Simulation summary

compound & symmetry & case & experiment & method & result \\
\hline
ordered Hf$_{0.25}$Zr$_{0.5}$Ti$_{0.25}$Se$_2$ & R3m, no. 160 & at p = 2 GPa & - & PBEsol & mean density of states in a window of roughly ±0.4 eV centred on E$_F$ 0.413 states/eV per atom \\
Fe$_2$LuO$_4$ & R-3m, no. 166 & without spin polarization & Fe2LuO4 (R-3m): volume 12.34 Å³/atom (diffraction) & PBEsol & cell volume per atom 11 Å³/atom \\